First-principles data

## tetragonal LiBiPb2O6 in P4/mmm, no. 123
r2SCAN meta-GGA results
formation energy: -0.90 eV atom⁻¹

## hexagonal CoSb6Te2 in P-62m, no. 189
rVV10 results
V/N: 28.5 A^3/atom

## beta-Cu2HgI4 in I-42m, no. 121
r2SCAN meta-GGA results
calculated E_g (direct): 0.881 eV
expt.: Cu2HgI4 (I-42m): band gap = 1.96 eV (film, optical measurement)

## monoclinic ordered In0.8Ga0.2P0.2Sb0.8 in Cm, no. 8, +1% biaxial strain in the (010) plane
PET-MAD-S 1.6+D3(BJ) (machine-learned potential) results
V/N: 31.5 A^3/atom

## BeSiCSe, sheet
r2SCAN meta-GGA results
remark: doubtful
IP: 5.15 eV

## Chevrel phase Mo6LiS8
DFT-LDA results
formation energy: -1.03 eV atom⁻¹

## alpha-Sn in Fd-3m, no. 227
rev-vdW-DF2 results
average DOS within approximately ±0.2 eV of the Fermi level: 0.089 states/eV per atom
arithmetic mean of the Voigt and Reuss shear moduli: 19.62 GPa
E_Hill: 49.21 GPa
c11: 51.88 GPa
c12: 24.13 GPa
c44: 24.74 GPa
expt.: C11 = 70 GPa (inelastic neutron scattering data), C12 = 29.3 GPa (gray tin, 300 K), C44 = 36.2 GPa (gray tin); Sn (I41/amd): shear modulus = 20 GPa, Young's modulus = 49.9 GPa (cast)

## Ni2Pd2GeSi3 in Pm, on the lattice of Pt2Pd2GeSi3
DFT (PBE) results
average DOS within approximately ±0.2 eV of the Fermi level: 0.352 states/eV per atom

## trigonal MgCd2S2Se in P3m1, no. 156
HSEsol results
calculated E_g (direct): 1.973 eV

## tetragonal LaCuOSe in P4/nmm, no. 129, -1% biaxial strain in the (001) plane
DFT (PBE) results
ε_⊥ (normal to the (001) plane): 1.135 %

## ScBiSe2Te in R3m
PBE+D3(BJ) results
V/N: 27.2 A^3/atom

## tetragonal ordered AlAs0.5Sb0.5 in P-4m2, no. 115
TPSS results
m_e*: 0.15 m0

## Si3Sn in P-4m2, +1.6% biaxial strain in the (001) plane
DFT (PBE) results
lowest Γ-point phonon frequency excluding acoustic modes (imaginary reported as negative): 100.7 cm-1

## ilmenite-type MnSnO3
DFT (PBEsol) results
V/N: 11.9 A^3/atom
expt.: volume = 12.02 Å³/atom (diffraction)

## layered perovskite K2NiF4
AM05 results
largest local magnetic moment (spin contribution): 1.681 Bohr magnetons
expt.: ordered moment = 2 μB (K2NiF4 type, for Ni)

## trigonal PbSi3C4 in P3m1, no. 156
DFT (PBEsol) results
reciprocal of the direction-averaged inverse hole effective mass: 0.584 m0
arithmetic mean of the Voigt and Reuss shear moduli: 130.4 GPa
E_Hill: 315.2 GPa
c11: 371.1 GPa
c12: 96.02 GPa